DFT results

Compound; Space group; System; Method; Remark; Result; lab value
Co2NiCu; I4/mmm, #139; -; SevenNet-l3i5 (machine-learned potential); -; lowest zone-center optical phonon frequency (negative if imaginary) 185.6 1/cm; -
Si2CGe; P3m1; (11-20) surface, 3.4 Å film; DFT-PBE; -; density of electronic states g(E) within roughly 0.2 eV on either side of the Fermi level 0.104 states/eV per atom; -
fluorite-type CoSi2; Fm-3m, #225; neutral silicon vacancy defect, 24-atom supercell; DFT-PBEsol; -; "average outward displacement of the defect's nearest neighbors -0.017 Å; maximum host-atom displacement 0.017 Å"; -
CdHgSTe (11-20); R3m, #160; 8.7-Å-thick slab; DFT-PBEsol; -; electron affinity (EA) 4.46 eV; -
Mn3O4; I41/amd; N substituting for O, 1 in 16; DFT-r2SCAN; "not the ground state; doubtful: it includes the strain energy of another functional's geometry"; ΔE_sub 3.02 eV; -
CdZnTe2; P-4m2; -; DFT-PBEsol; -; "lattice parameter a 4.414 Å; length of lattice vector c 6.303 Å"; -
IrNiAs; P4/nmm, #129; neutral antisite iridium on the nickel sublattice, 24-atom cell, chemical potentials of the pure elements; DFT-PBE; doubtful: it includes the strain energy of another functional's geometry; E_form 1.57 eV; -
MgZnO2; P3m1; (11-20) surface, 9.8 Å film; rSCAN; -; electron affinity (EA) 3.46 eV; -
NbTiO4; Cm, #8; -; DFT-PBEsol; -; volume 12.5 Å³ per atom; -
hexagonal CsMgCl3 (11-20); -; 11.2-Å-thick slab; DFT-PBE; -; electron affinity (EA) 2.19 eV; -
NbW3 (010); Cmmm, #65; 9.0-Å-thick slab; revPBE; doubtful; density of electronic states g(E) within roughly 0.2 eV on either side of the Fermi level 0.668 states/eV per atom; -
Sc2TeSe; P3m1; -; DFT-r2SCAN; -; density of electronic states g(E) within roughly 0.4 eV on either side of the Fermi level 0.542 states/eV per atom; -
ordered GaAs0.5Sb0.5 (11-20); P3m1, #156; 10.6-Å-thick slab; SCAN; -; IP 4.95 eV; -
L11 PtCu (10-10); -; 5.4-Å-thick slab; DFT-PBEsol; -; surface energy σ 2.14 J m-2; -
Bi2InSbS2Te4; -; neutral antisite bismuth on the tellurium sublattice (site 4 of 4) in a sheet, 20-atom supercell; DFT (LDA); doubtful; "total magnetic moment per cell 0.003 μB; largest on-site spin moment 0.000 μB"; -
fcc Ru (111); -; 10.9-Å-thick slab; DFT-r2SCAN; -; surface energy σ 2.49 J m-2; -
NbC; F-43m, #216; gallium-for-niobium substitution, 1 out of 16; DFT-PBE; -; "lattice parameter a 4.832 Å; change in average atomic volume -0.332 %"; -
WMo2ReS8; Pmm2, #25; -; GFN1-xTB (tight binding); doubtful: it relaxed to a cell whose proportions differ from the given one's by over 8%; density of electronic states g(E) within roughly 0.4 eV on either side of the Fermi level 0.216 states/eV per atom; -
SnGe7; Pmm2; neutral Sn-on-Ge antisite (site 3 of 7), 32-atom cell, Sn-rich; DFT (LDA); doubtful: it includes the strain energy of another functional's geometry; E_form -0.02 eV; -
ScGa3C3 (11-20); P-6m2, #187; 8.6-Å-thick slab; DFT-PBEsol; -; surface energy σ -0.07 J m-2; -
Sr3Sc2S6; I4/mmm, #139; -; DFT-PBE; -; hole eff. mass (directional harmonic avg.) 0.584 m₀; -
GaAl2 (001); C2/c, #15; 9.2-Å-thick slab; DFT-PBEsol; doubtful; density of electronic states g(E) within roughly 0.2 eV on either side of the Fermi level 0.516 states/eV per atom; -
CsErS4; P4/nbm, #125; -; MACE-MPA-0 (machine-learned potential); not the ground state; volume 25.7 Å³ per atom; -
Hf2P3I3; Pm, #6; two-dimensional structure, 3L; DFT-r2SCAN; -; calculated energy band gap 0.00 eV; -
ordered Ge0.5Si0.5O2; P21/c, #14; neutral antisite germanium on the silicon sublattice, 36-atom supercell; DFT-PBE; -; "average outward displacement of the defect's nearest neighbors 0.075 Å; maximum host-atom displacement 0.089 Å"; -
Al4Te2SeS; P3m1, #156; -; GW (G0W0 from PBE); -; calculated energy band gap 1.62 eV; -
HfZr2Ni3Al3; Amm2, #38; -; DFT-PBE; -; calculated energy band gap 0.00 eV; -
Ag; Fm-3m, #225; -; DFT-PBE; -; "density of electronic states g(E) within roughly 0.4 eV on either side of the Fermi level 0.291 states/eV per atom; modulus of rigidity (Hill average) 28.07 GPa; Young's modulus (Voigt–Reuss–Hill average) 76.43 GPa; C11 112.3 GPa; C12 81.75 GPa; C44 42.18 GPa"; shear modulus = 29 GPa (fcc), Young's modulus = 78 GPa (approximate), C11 = 124 GPa (single crystal, 300 K), C12 = 93 GPa (single crystal, 300 K), C44 = 46.1 GPa (fcc, 298 K)
K2CdSiSe4 (100); I-4, #82; 11.3-Å-thick slab; DFT (LDA); -; IP 5.34 eV; -
Al3B2P5; Imm2, #44; -; HSE06@PBE; -; calculated lowest direct bandgap 1.312 eV; -
PbSnSTe; R3m, #160; -; PET-OMat-S (machine-learned potential); without LO-TO splitting; highest-frequency Γ mode without LO–TO splitting 161 1/cm; -
Al4C2Si (11-20); R-3m, #166; 8.9-Å-thick slab; vdW-DF-cx; -; density of electronic states g(E) within roughly 0.2 eV on either side of the Fermi level 0.074 states/eV per atom; -